DFT results

1. RhCdIn (Imma): HSE03 density of states within about 0.4 eV of the Fermi energy 0.289 states/eV per atom, G_VRH 47.69 GPa, E_VRH 123.7 GPa, highest Gamma-point phonon wavenumber of the calculated cell 229.5 cm-1, excess enthalpy over a mechanical mixture of I4/mcm RhIn₂ and I4/mcm RhCd₂ -55.47 meV/atom, Poisson's ratio (Hill) 0.297
2. SrRuO₃ (Imma): LDA magnetization M 0.30 μB per atom; vs expt.: SrRuO3 (Pnma): saturation moment per atom 0.32 μB
3. Hg2Zn3STe4 (R3m): Stillinger-Weber (force field) elastic tensor component C44 18.28 GPa, Poisson's ratio (Hill) 0.350, longitudinal wave velocity of the polycrystalline aggregate 3.351 km/s, transverse elastic wave velocity in the polycrystal 1.609 km/s, Debye temperature (elastic) 176.8 K
4. SrBi₂S₄ (Cmcm): LDA electron effective mass 0.21 m₀
5. In₂S (P3̄m1): LDA cell volume per atom 23.2 A^3/atom
6. TiFeB₂ (Amm2): PBEsol density of states within about 0.2 eV of the Fermi energy 0.481 states/eV per atom, mean carrier speed at the Fermi energy 2.674 10⁵ m/s, spin polarization near the Fermi level 19.18 %, G_VRH 173.5 GPa, E_VRH 419.4 GPa, largest on-site spin moment 1.638 μB
7. cubic BAs, +1.12% shear strain between [110] and [001]: r²SCAN+rVV10 calculated direct gap E_g,dir 3.296 eV; vs expt.: unstrained BAs (zinc blende, F-43m): smallest direct gap 4.12 eV (300 K, spectroscopic ellipsometry)
8. La2Zn3Al (Cm): HSE06 formation energy per atom -0.45 eV/atom
9. Fe₂Ni₂Al (R3̄m): LDA (remark: doubtful: it includes the strain energy of another functional's geometry) formation energy per atom -0.18 eV/atom
10. MnAl (Pm3̄m), +1.6% biaxial strain in the (110) plane, other dimensions held: optPBE-vdW (remark: without LO-TO splitting) highest optical phonon frequency at Γ 318 cm-1
11. Al₂B₃N₅ (I4̄m2), at 10 GPa: rMS-RPBEl cell volume per atom 7.4 A^3/atom
12. Rb₂LiBi (Cmcm), +1% biaxial strain in the (001) plane: PET-OMat-S (machine-learned potential) ΔE vs. the undeformed cell 0.487 meV/atom, mean in-plane stress (negative in compression) 0.191 GPa
13. Tl₂SCl₆ (Fm3̄m): LAK formation energy per atom -0.77 eV/atom
14. PoAlGaS₄ (I4̄): optB88-vdW calculated band-gap energy 1.44 eV
15. TaPd₂Al (P4/mmm): MS0 density of states within about 0.2 eV of the Fermi energy 0.599 states/eV per atom, mean carrier speed at the Fermi energy 5.390 10⁵ m/s
16. Rb₂Li₂ThO₄ (C2/m), +0.75% biaxial strain in the (010) plane: r²SCAN lowest zone-center optical phonon frequency (negative if imaginary) 42.77 cm-1, average high-frequency dielectric constant 3.196, orientationally averaged refractive index in the long-wavelength limit 1.788
17. Sc2ZnSnO6 (R3), +2% uniaxial strain along [0001]: GW (G0W0@r²SCAN) calculated band-gap energy 5.05 eV
18. 3R-MoS2 (R3m), +3.6% shear strain between [1-100] and [0001]: LDA lowest zone-center optical phonon frequency (negative if imaginary) 289.8 cm-1
19. Sr₂Lu₂AgAuS₆ (Amm2): r²SCAN mass density 6.327 g/cm³, average nearest-neighbour interatomic distance 2.600 Å, unit-cell parameter a 10.18 Å, lattice parameter b 3.986 Å, lattice parameter c 13.22 Å, mean bond length at the Au site for 4-fold coordination 2.509 Å
20. Mg2ZrO4 (Imma): r²SCAN (remark: without LO-TO splitting) highest optical phonon frequency at Γ 673 cm-1
21. Lu2CuAl3 (Cm): r²SCAN+SOC cell volume per atom 19.0 A^3/atom
22. Ba2SeH2 (Fmmm): r²SCAN cell volume per atom 24.3 A^3/atom
23. NbMoAgAl₅ (Pmm2): r²SCAN cell volume per atom 15.6 A^3/atom
24. ordered Hg₀.₅Cd₀.₅SnSe₂ (C2/m): r²SCAN+rVV10 cell volume per atom 24.9 A^3/atom
25. YSc₂InN₄ (P4/mmm), +2% biaxial strain in the (001) plane: MACE-MPA-0 (machine-learned potential) (remark: without LO-TO splitting) highest optical phonon frequency at Γ 495 cm-1
26. CuAlS₂ (P6₃/mmc), +2.4% uniaxial strain along [11-20]: PBEsol ΔE vs. the undeformed cell 2.966 meV/atom, applied uniaxial stress (σ > 0 for tension) 2.219 GPa
27. HfTiGe2 (P2/m): optB88-vdW cell volume per atom 17.8 A^3/atom
28. CdSn3Se4 (P4/mmm), +3% shear strain between [100] and [001]: r²SCAN average nearest-neighbour interatomic distance 2.886 Å, shortest Se–X distance (X in the first shell) 2.829 Å, maximum first-shell bond length around selenium 3.081 Å
29. InNbO₄ (Pnc2), +1.2% biaxial strain in the (001) plane: r²SCAN+D3(BJ) lowest zone-center optical phonon frequency (negative if imaginary) 127.3 cm-1, average high-frequency dielectric constant 4.870, orientationally averaged refractive index in the long-wavelength limit 2.207
30. In₂ScTi₅Ag₄ (I4/mmm): HISS (remark: doubtful) cell volume per atom 19.1 A^3/atom
31. LiSr₂AgO₄ (P4/mmm), +3% uniaxial strain along [001]: HSE06 lowest zone-center optical phonon frequency (negative if imaginary) 81.57 cm-1
32. Zn₃CoN (P4/mmm): PBEsol+DMFT long-time d-shell moment in the paramagnet (maximum over sites) 0.410 μB, largest instantaneous d-shell moment m_inst 1.451 μB, ratio of the quasiparticle effective mass to the band mass 1.599